Computed values

compound, space group, case, theory, remark, result, expt.
monoclinic ordered Sc0.25Ga0.25Al0.5N, Pm, 16 GPa, mBJ, -, computed lowest direct bandgap 4.715 eV, -
tetragonal Ti2Bi, I4/mmm, biaxially strained by +3% in the (100) plane, HISS, -, direction-averaged in-plane stress σip (positive for tension) 3.633 GPa, -
double perovskite Ba2MgTeO6, -, -, HSE06+BSE, -, real part of the complex refractive index at 589 nm with excitonic effects 2.006, -
monoclinic ordered CsAuZnTe0.5Se1.5, Cm, -, HSE06 hybrid DFT, -, highest Γ-point phonon frequency of the simulation cell 226.7 cm⁻¹; energy relative to the composition-weighted average of CsAuZnSe2 and CsAuZnTe2 in their Cmme forms 3.522 meV atom⁻¹, -
SrNi2In2, I4/mmm, -, r2SCAN meta-GGA, -, phonon-limited in-plane resistivity ρab at 300 K 11.65 μΩ·cm; 300 K lattice-scattering resistivity along c 13.09 μΩ·cm; λe-ph 0.280; electronic mean free path ℓ at 300 K 10.08 nm, -
hexagonal CaMoN2, P6_3/mmc, -, r2SCAN meta-GGA, -, computed band gap 0.15 eV, -
Sr2Pd2FeRuGe4, C222, -, SevenNet-l3i5 (machine-learned potential), -, G_Hill 29.55 GPa; isotropic Young's modulus in the Voigt–Reuss–Hill (VRH) scheme 78.11 GPa; highest Γ-point phonon frequency of the simulation cell 213.3 cm⁻¹; energy relative to the composition-weighted average of SrPdRuGe2 and SrPdFeGe2 in their I-4m2 forms 3.041 meV atom⁻¹; ν (Hill average) 0.322; vL (polycrystal) 3.985 km/s, -
orthorhombic HfTaNi4Si4, Cmmm, -, r2SCAN meta-GGA, -, N(E) within ~0.4 eV of EF 0.520 states/eV per atom; highest Γ-point phonon frequency of the simulation cell 545.0 cm⁻¹; energy relative to the composition-weighted average of HfNi2Si2 and TaNi2Si2 in their I4/mmm forms 6.914 meV atom⁻¹, -
rhombohedral ordered Sc0.5Al0.5N, R3m, "under biaxial strain of +3% in the (0001) plane, other dimensions fixed", DD-RSH-CAM, -, computed lowest direct bandgap 4.541 eV, -
monoclinic MoRu, P2_1/m, -, HSE12s+SOC, -, N(E) within ~0.2 eV of EF 0.852 states/eV per atom, -
monoclinic Ag2Cu3Al2, C2/m, -, DFT (PBEsol), -, N(E) within ~0.4 eV of EF 0.257 states/eV per atom, -
orthorhombic YPd, Cmcm, -, r2SCAN meta-GGA, -, mean atomic volume 22.3 A^3/atom, -
HfCu, P4/nmm, -, HSE06 hybrid DFT, -, mean atomic volume 17.1 A^3/atom, -
hexagonal HfNbN2, P6_3/mmc, -, optPBE-vdW, doubtful, N(E) within ~0.2 eV of EF 0.513 states/eV per atom, -
monoclinic HfMo2PtS8, C2/m, -, DFT (PBEsol), -, ρ 5.922 g/cm³; average distance from each atom to its closest neighbor 2.412 Å; length of lattice vector a 11.89 Å; cell parameter along the b axis 6.526 Å; unit-cell edge length c 6.995 Å; β (conventional cell) 121.9 °, -
orthorhombic WTi3Si4, Pmm2, -, PET-OMat-S (machine-learned potential), -, bulk modulus K 155 GPa, -
LuAgSeTe, R-3m, -, DFT (PBEsol), -, me* 0.40 m0, -
La2Ag2SiSn, P3m1, -, r²SCAN+SOC, -, N(E) within ~0.2 eV of EF 0.202 states/eV per atom, -
tetragonal ordered CdS0.8Te0.2, I-4m2, -, HISS, -, computed lowest direct bandgap 1.777 eV, "CdS0.8Te0.2 (alloy, wurtzite, P63mc): optical gap 2.0 eV (film, direct allowed transition, optical transmission)"
cubic Ir2Au, Fd-3m, constrained to the Ni2Au lattice, r²SCAN+rVV10, -, N(E) within ~0.2 eV of EF 1.178 states/eV per atom, -
tetragonal RuGa2, I4/mmm, -, HSE06 hybrid DFT, doubtful: it includes the strain energy of another functional's geometry, ΔEf -0.49 eV/atom, "RuGa2 (Fddd): formation enthalpy -123 kJ/mol (powder, high-temperature direct synthesis calorimetry)"
monoclinic HgCd2SSe2, Cm, -, HSE03, -, computed band gap 0.63 eV, -
hexagonal SrTe (strontium telluride), P6_3/mmc, 3 GPa, optB88-vdW, -, lowest zone-center optical phonon frequency (negative if imaginary) 94.51 cm⁻¹, -
Cu2Sb-type manganese aluminum germanide, -, +2% axial strain in the [001] direction, HSE06 hybrid DFT, -, computed band gap 0.00 eV, "unstrained MnAlGe (P4/nmm): band gap 0 eV (metallic, no gap)"
rhombohedral Zr2InN, R-3m, -, r2SCAN meta-GGA, -, length of lattice vector a 3.282 Å; unit-cell edge length c 22.48 Å; ρ 7.394 g/cm³; average distance from each atom to its closest neighbor 2.488 Å, "Zr2InN (hexagonal, P63/mmc): density 7.53 g/cm³ (X-ray density)"
tetragonal ZrAl, P4/mmm, -, DFT (PBEsol), -, ΔEf -0.46 eV/atom, ZrAl (Cmcm): formation enthalpy -85 kJ/mol
monoclinic RuAsS, P2_1/c, constrained to the RuAsSe lattice, HSE06 hybrid DFT, -, computed band gap 1.60 eV, "unstrained RuAsS (arsenopyrite type, P21/c): optical gap 1.2 eV (298 K, approximate, diffuse reflectance)"
trigonal PtAl3, P-3m1, constrained to the CuAl3 lattice, DFT (PBEsol), -, "N(E) within ~0.2 eV of EF 0.384 states/eV per atom; average vF 7.816 10⁵ m/s; direction-averaged Drude plasma frequency 7.910 eV; intraband plasma energy for polarisation parallel to the basal plane 7.186 eV; bare c-axis plasma frequency ωp,c 9.188 eV; direction-averaged ρλ 8.383 10⁻¹⁶ Ω m²", -
orthorhombic Hf2ZrWN4, Pmm2, -, r²SCAN+SOC, -, ΔEf -1.41 eV/atom, -
hcp Ag, P63/mmc, +1.5% shear strain between [11-20] and [0001], SCC-DFTB (tight binding), -, lowest zone-center optical phonon frequency (negative if imaginary) 39.36 cm⁻¹, -
orthorhombic Zr3GeO8, Pmmm, -, r2SCAN meta-GGA, -, orientationally averaged effective hole mass (harmonic average) 2.141 m0, -
hexagonal TaAl, P-6m2, -, r²SCAN+D3(BJ)-ATM, -, ΔEf -0.22 eV/atom, TaAl (phase not stated): formation enthalpy -19.2 kcal/mol (298 K)